C8H6Br4 (P21/c): theory against experiment

### Volume
| source | value | notes |
|---|---|---|
| expt. | 14.36 Å³/atom | 100 K, diffraction |
| r²SCAN+rVV10 | 14.07 Å³/atom | calculated |